DFT results

When tetragonal Ba4 Mg1 Zn1 (space group P4/mmm, no. 123) is calculated with PBEsol, the cell volume per atom is 43.0 Å^3/atom. When antiperovskite Mg3NBi is calculated with PBEsol, the cell volume per atom is 16.9 Å^3/atom. When BaAu2Si2 (space group Fmmm) is calculated with HSEsol, the cell volume per atom is 20.6 Å^3/atom. We ran r²SCAN on tetragonal yttrium nickel borocarbide (space group I4/mmm, no. 139) (+1.2% equibiaxial strain in (100)) and found that its cell volume per atom is 10.9 Å^3/atom. We ran r²SCAN on trigonal Cd1 Se2 Sn2 Te1 (space group P3m1, no. 156) (+1.5% equibiaxial strain in (0001)) and found that its cell volume per atom is 27.9 Å^3/atom. When orthorhombic Al1 In3 Zn2 Zr2 (space group Fmmm, no. 69) is calculated with PET-OMat-S (machine-learned potential), the cell volume per atom is 19.7 Å^3/atom. We ran PBEsol+D3(BJ) on orthorhombic bismuth fluoride (space group Cmcm, no. 63) and found that its cell volume per atom is 13.2 Å^3/atom. When BiF3 (Fm-3m) is measured, the volume is 12.10 Å³/atom (295 K, diffraction). When AgHg2InSe4 (space group I-42m) is calculated with LDA, the cell volume per atom is 27.4 Å^3/atom. When Sc2HfIr2 (space group P-3m1) is calculated with r²SCAN, the cell volume per atom is 19.7 Å^3/atom. We ran rVV10 on trigonal Ge1 S3 Sn1 Te1 (space group P3m1, no. 156) and found that its cell volume per atom is 23.9 Å^3/atom. We ran r²SCAN on tetragonal Pb3 S4 Sn1 (space group P4/mmm, no. 123) and found that its cell volume per atom is 26.2 Å^3/atom. When rhombohedral As3 Ga5 N2 (space group R3m, no. 160) is calculated with PBEsol, the cell volume per atom is 17.9 Å^3/atom. When 3C-aluminum nitride is calculated with PBEsol, the cell volume per atom is 10.5 Å^3/atom. In the lab, AlN (P63mc) shows a volume of 10.43 Å³/atom (diffraction). We ran PBEsol on tetragonal Ba1 Cd1 In3 (space group I4mm, no. 107) and found that its cell volume per atom is 28.4 Å^3/atom. We ran CHGNet 0.3.0 (machine-learned potential) on alpha-NaFeO2-type SrHfN2 (-1% equibiaxial strain in (0001)) and found that its cell volume per atom is 14.1 Å^3/atom. When monoclinic F5 La1 Sr1 (space group C2/c, no. 15) is calculated with r²SCAN, the cell volume per atom is 15.1 Å^3/atom. When Co2NiAl3 (space group P4/mmm) is calculated with r²SCAN, the cell volume per atom is 11.4 Å^3/atom. We ran PBEsol on rhombohedral Au1 H2 Na1 (space group R-3m, no. 166) and found that its cell volume per atom is 14.0 Å^3/atom. We ran LDA on β-tin (+1.6% equibiaxial strain in (100)) and found that its cell volume per atom is 26.4 Å^3/atom. Experiment gives unstrained Sn (I41/amd) a volume of 27.05 Å³/atom (diffraction). We ran LAK on tetragonal Ca2 H4 Pt1 (space group I4/mmm, no. 139) and found that its cell volume per atom is 12.6 Å^3/atom. When Ta4Ru3Al (space group P4/mmm) is calculated with HISS, the cell volume per atom is 16.0 Å^3/atom. When cubic As1 Li2 Rb1 (space group Fm-3m, no. 225) is calculated with LDA, the cell volume per atom is 20.4 Å^3/atom. When rhombohedral Ca1 Li1 Pd1 Zn1 (space group R3m, no. 160) is calculated with PBEsol, the cell volume per atom is 19.8 Å^3/atom. When monoclinic K2 O5 S2 (space group P21/m, no. 11) (-0.75% equibiaxial strain in (001)) is calculated with HSE06, the cell volume per atom is 18.1 Å^3/atom. As measured, unstrained K2 O5 S2 (P21/m) has a volume of 17.50 Å³/atom (diffraction). We ran SevenNet-l3i5 (machine-learned potential) on hexagonal CsMgCl3 (space group P63/mmc) and found that its cell volume per atom is 30.0 Å^3/atom. When Sc2Cu3Ga (space group R-3m) is calculated with r²SCAN, the cell volume per atom is 15.3 Å^3/atom. We ran BEEF-vdW on rhombohedral Ba1 Zn1 (space group R-3m, no. 166) and found that its cell volume per atom is 40.9 Å^3/atom. When orthorhombic Hg1 S2 Se2 Zn3 (space group Amm2, no. 38) is calculated with PET-OMAD-S (machine-learned potential), the cell volume per atom is 22.2 Å^3/atom. When Sc3As2S (space group Immm) (-3% biaxial strain in the (100) plane) is calculated with r²SCAN, the cell volume per atom is 18.8 Å^3/atom. We ran GFN1-xTB (tight binding) on cubic tungsten (space group Pm-3n, no. 223) (-0.75% equibiaxial strain in (001)) and found that its cell volume per atom is 17.5 Å^3/atom. Measurements on unstrained W (Pm-3n) find a volume of 16.42 Å³/atom (diffraction). When ZrAuCuZn (space group F-43m) is calculated with rMS-RPBEl, the cell volume per atom is 16.3 Å^3/atom. When pyrite-type magnesium peroxide (-1.5% equibiaxial strain in (001)) is calculated with PBEsol+D3(BJ), the cell volume per atom is 9.1 Å^3/atom.